Computed values

formula  symmetry  system  method  remark  result  experimental value
BiSbSeTe2  -  free-standing 2D crystal  PBE  doubtful  ionization potential 5.20 eV  -
AlIrMo2  P4/mmm  -  PW91  -  average DOS within approximately ±0.2 eV of the Fermi level 0.688 states/eV per atom; average Fermi velocity 2.782 10⁵ m/s  -
AlAsGa3Sb3  P3m1  -  r²SCAN  -  average DOS within approximately ±0.2 eV of the Fermi level 0.026 states/eV per atom  -
GeSi4C5  I-4m2  -  GFN1-xTB (tight binding)  -  isotropic shear modulus μ (Hill approximation) 131.7 GPa; Young's modulus (Voigt–Reuss–Hill average) 323.1 GPa; elastic constant C11 396.5 GPa; elastic constant C12 57.41 GPa; elastic constant C13 136.0 GPa  -
IInLiP  R3m  at 0.5 GPa  PBEsol  -  lattice constant a 4.040 Å; lattice parameter c 20.33 Å; theoretical density 4.848 g/cm³; ⟨d_NN⟩ 2.698 Å; shortest P–neighbor distance in the first coordination shell 2.528 Å; longest P–neighbour distance in the first coordination sphere 2.528 Å  -
GeO4RbV  Pna21  -  r²SCAN  -  largest local spin magnetic moment μ_spin 1.820 Bohr magnetons  -
YInN2  Cm  -  r²SCAN  doubtful: it includes the strain energy of another functional's geometry  formation enthalpy -0.99 eV atom⁻¹  -
MoS4V  P-3m1  uniaxial strain ∥ [1-100]: -1%  PBE+D3(BJ)  -  average Poisson strain 0.194 %  -
AlGa2N4Y  P2/m  -  LDA  -  lowest zone-center optical phonon frequency (negative if imaginary) -86.79 cm⁻¹; mean clamped-ion dielectric constant 8.221; polarization-averaged long-wavelength refractive index 2.867  -
GeIr3Si2Ti3  P-62m  -  PBE  -  average DOS within approximately ±0.2 eV of the Fermi level 0.675 states/eV per atom  -
MoCrSb4  P2/m  -  PBEsol  -  average DOS within approximately ±0.4 eV of the Fermi level 0.813 states/eV per atom; largest local spin magnetic moment μ_spin 2.498 Bohr magnetons  -
MnMoO4  Cmmm  -  SevenNet-0 (machine-learned potential)  doubtful: it relaxed to a cell whose proportions differ from the given one's by over 8%  isotropic shear modulus μ (Hill approximation) 43.53 GPa; Young's modulus (Voigt–Reuss–Hill average) 116.0 GPa  -
GeSiO4  Cmmm  +1.5% biaxial strain in the (001) plane  PBEsol  -  lattice constant a 6.153 Å; b 6.221 Å; lattice parameter c 2.762 Å; theoretical density 5.173 g/cm³; ⟨d_NN⟩ 1.819 Å; shortest Ge–neighbor distance in the first coordination shell 1.858 Å  -
BiNbTe4  Pmn21  -  PBE+D3(BJ)  -  V/N 30.0 Å3/atom  -
AlAsInSb  Pm  -  PET-MAD-S 1.6 (machine-learned potential)  -  formation enthalpy -0.33 eV atom⁻¹  -
rhombohedral Sb  -  +2.4% (0001) biaxial strain  PBE  -  V/N 32.5 Å3/atom  unstrained Sb (R-3m): volume = 29.99 Å³/atom (78 K, diffraction)
CoNiPt2Si4  Pm  -1% (010) biaxial strain  r²SCAN  -  V/N 13.3 Å3/atom  -
marcasite-type As2Ru  Pnnm  uniaxial strain ∥ [010]: -0.75%  GW (G₀W₀@PBE)  -  calculated E_gap 0.82 eV  unstrained As2Ru (Pnnm): band gap = 0.69 eV (powder, temperature-dependent resistivity)
HfO6PbSrTi  Pmm2  uniaxial strain ∥ [100]: -3.6%, transverse dimensions constant  PBE  -  orientationally averaged effective hole mass (harmonic average) 0.490 m_e  -
α-Co  -  -1.5% (0001) biaxial strain  PBE  -  lowest zone-center optical phonon frequency (negative if imaginary) 149.5 cm⁻¹  -
Fe3La2Ru3Si4  P2/m  uniaxial strain ∥ [010]: -0.5%  PBE  -  net magnetic moment μ 0.35 Bohr magnetons per atom  -
CoNiSi4  R-3m  -2.4% biaxial strain in the (11-20) plane, other dimensions held  PBE  -  ⟨d_NN⟩ 2.257 Å; shortest Si–neighbor distance in the first coordination shell 2.224 Å; longest Si–neighbour distance in the first coordination sphere 2.661 Å  -
C2NbV  P4/mmm  -  r²SCAN  -  average DOS within approximately ±0.2 eV of the Fermi level 0.509 states/eV per atom; average Fermi velocity 5.160 10⁵ m/s  -
chalcopyrite InLiS2  I-42d  -  PBE  -  θ_D from the mean sound velocity 263.2 K  -
AlC3Nb4 MAX phase  -  uniaxial strain ∥ [1-100]: -0.75%  PBE  -  average DOS within approximately ±0.4 eV of the Fermi level 0.284 states/eV per atom  -
O3RuSr  I4/mcm  -  r²SCAN  doubtful  V/N 12.1 Å3/atom  O3RuSr (Pnma): volume = 12.08 Å³/atom (diffraction)
CaPb2Zn2  P4/nmm  -  AM05  -  formation enthalpy -0.09 eV atom⁻¹  -
Bi2GeSb2Te7  P-3m1  -1.2% (0001) biaxial strain  rev-vdW-DF2  -  calculated lowest direct band-gap energy E_dir 0.305 eV  -
Se5VW  Pmn21  at 2.5 GPa  PBEsol  -  largest local spin magnetic moment μ_spin 0.879 Bohr magnetons  -
AsGaInSb  Pmm2  -  PET-OMat-S (machine-learned potential)  -  formation enthalpy -0.17 eV atom⁻¹  -
Ga8S3Se5  P3m1  -4.5% biaxial strain in (0001), no Poisson relaxation  HSE06@PBE  -  calculated E_gap 2.02 eV  -
HfTa3C4  Pm-3m  +1% biaxial strain in the (111) plane  RPBE  -  average DOS within approximately ±0.2 eV of the Fermi level 0.293 states/eV per atom; strain energy per atom 4.034 meV per atom; avg. in-plane stress (+ = tension) 5.590 GPa  -